Calculated properties

We ran PBE+D3(BJ) on MoReTe4 (#8) (-1.5% uniaxial strain along [010], other dimensions held) and found that its computed bandgap energy is 0.00 eV. In experiments on unstrained Sc2H3P3O9 (P63/m), the volume is 13.52 Å³/atom (293 K, diffraction). When Sc2H3P3O9 (P63/m) (-0.75% biaxial strain in the (0001) plane) is calculated with r2SCAN, the volume is 13.6 Å³ per atom. Experiment gives unstrained BiLiO3 (Pccn) a band gap of 1.63 eV. When BiLiO3 (#148) (on the lattice of LiNbO3) is calculated with r2SCAN, the computed bandgap energy is 2.00 eV. We ran PBE on HfNi6Ge3Si3 (P-6m2) (remark: doubtful: it includes the strain energy of another functional's geometry) and found that its formation energy from the elements is -0.39 eV/atom. Measurements on unstrained CsCl (CsCl type, Pm-3m) find a density of 3.988 g/cm³. When α-CsCl (Pm-3m) (+1% biaxial strain in the (001) plane) is calculated with PBE, the density ρ is 3.695 g/cm³, the mean NN distance is 3.663 Å, the d_min(Cl–first shell) is 3.663 Å, the d_max from Cl to its first coordination shell is 3.663 Å and the strain perpendicular to the (001) plane is -0.315 %. When C5HfTa4 (#166) is calculated with LDA (remark: doubtful: it includes the strain energy of another functional's geometry), the formation energy from the elements is -0.76 eV/atom. Experimentally, O2Zr (P42/nmc) has a Young's modulus of 200 GPa (TZP ceramic). Experimentally, O2Zr (monoclinic, P21/c) has a shear modulus of 96 GPa (polycrystal, 298 K). We ran PBE on t-O2Zr and found that its shear modulus (VRH average) is 46.43 GPa, its modulus of elasticity (Hill average) is 127.5 GPa, its c11 is 339.6 GPa, its c12 is 209.2 GPa and its c13 is 52.31 GPa. When In2PtSr (#63) (+3% shear strain between [001] and [100]) is calculated with PBE, the computed bandgap energy is 0.00 eV. We ran r2SCAN on Al2CoNi (#123) (at 8 GPa) and found that its lowest q = 0 optical phonon frequency ν_opt (minus sign if imaginary) is 207.0 cm-1. We ran PBE on GeNi2 (#62) (-1.5% biaxial strain in the (001) plane) and found that its volume is 11.8 Å³ per atom. We ran PET-OMat-S (machine-learned potential) on Cr3MnSe4 (#10) (+1.2% uniaxial strain along [100]) and found that its energy relative to the unstrained structure is 0.437 meV per atom and its stress along the uniaxial loading direction (positive for tension) is 0.623 GPa. We ran HSEsol on double perovskite Ba2NbO6Sc and found that its computed bandgap energy is 4.21 eV. We ran PBE on CuLaO4Y (#39) (+2.4% biaxial strain in the (010) plane) and found that its unit-cell edge length a is 5.744 Å, its cell parameter along the b axis is 5.140 Å, its unit cell dimension c is 12.96 Å, its density ρ is 6.171 g/cm³, its mean NN distance is 2.115 Å and its d_min(La–first shell) is 2.269 Å. When Ge2Sb2Te5 (P1) (P1 order with 56% unlike pairs) is calculated with r2SCAN (remark: doubtful: it includes the strain energy of another functional's geometry), the total energy with respect to the Cm-ordered phase is 0.216 meV per atom. We ran PBEsol on BaCaNb2O6 (Fm-3m) and found that its incompressibility is 190 GPa. When WGeSi2O8 (Pmmm) is calculated with PET-OMat-S (machine-learned potential), the volume is 9.7 Å³ per atom. We ran PET-OMat-S (machine-learned potential) on La2RuFeSi2 (P-4m2) and found that its volume is 21.1 Å³ per atom. When RuPtCuAl3 (Pmmm) is calculated with PBE, the electronic DOS in a window of about ±0.2 eV centered on the Fermi energy is 0.361 states/eV per atom. We ran PBE on MoRu (P-6m2) (-3.6% biaxial strain in the (0001) plane, other dimensions held) and found that its lowest q = 0 optical phonon frequency ν_opt (minus sign if imaginary) is 147.0 cm-1. When Se2Zr (P-3m1) is measured, the density is 5.48 g/cm³ (hexagonal) and a = 3.77, c = 6.138 Å (octahedral, metal-rich sample). When CdI2-type Se2Zr is calculated with r2SCAN+D3(BJ), the density ρ is 5.406 g/cm³, the mean NN distance is 2.689 Å, the unit-cell edge length a is 3.786 Å, the unit cell dimension c is 6.167 Å and the minimum nearest-neighbour distance for Zr is 2.689 Å. When BiCdO6V (#2) is calculated with PBEsol, the effective mass of electrons is 0.95 mₑ. When C3N3Ru2Ta4 (#189) (+1.5% biaxial strain in the (10-10) plane) is calculated with PBEsol, the volume is 10.7 Å³ per atom. When SrCdOTe (Cmcm) is calculated with SevenNet-l3i5 (machine-learned potential), the lowest q = 0 optical phonon frequency ν_opt (minus sign if imaginary) is -166.2 cm-1. When NbO5Ta (#1) (P1 order with 67% unlike pairs) is calculated with PBE (remark: doubtful: the cells may differ in a second way, such as a distortion that only some of them made, so their differences needn't come from the stated change), the volume is 14.2 Å³ per atom. When NbO2 (#141) (-1% biaxial strain in the (001) plane) is calculated with r2SCAN, the strain perpendicular to the (001) plane is 0.343 %. When LuO3Y (#156) is calculated with WC, the computed min. direct gap is 4.427 eV. When a sheet of Si is calculated with RPBE, the computed bandgap energy is 0.00 eV. When S3SeTiW (#156) (on the lattice of WZrS3Se) is calculated with PBE, the electronic DOS in a window of about ±0.2 eV centered on the Fermi energy is 0.345 states/eV per atom. When Ag3Zn3Ge2 (Pmm2) (+0.8% biaxial strain in the (001) plane) is calculated with PET-OMAD-S (machine-learned potential), the volume is 16.2 Å³ per atom. When N2SiZn (#14) is calculated with PET-MAD-S 1.6 (machine-learned potential), the volume is 10.8 Å³ per atom. We ran HSE06@PBE on a two-dimensional structure of OZn (+1.5% biaxial strain in its plane) and found that its E_vac − E_CBM is 3.31 eV. In experiments on S2W (single-layer 2H, P63/mmc), the hole mass is 0.45 m_e (monolayer, doped, 85 K, ARPES). When S2W (#194) (+4.5% shear strain between [11-20] and [0001]) is calculated with GFN1-xTB (tight binding), the hole eff. mass (directional harmonic avg.) is 0.635 mₑ, the energy relative to the unstrained structure is 1.228 meV per atom and the shear stress is 0.465 GPa.